Measurements on SrZn2 (Imma) find a volume of 24.28 Å³/atom (diffraction). With PET-OMAD-S (machine-learned potential), we obtain for SrZn2 [P6/mmm, No. 191] an average volume per atom of 24.3 Å³ per atom.

With r²SCAN, we obtain for Hf2Ti2Ni4SiGe3 [Cm, No. 8] an average volume per atom of 15.4 Å³ per atom.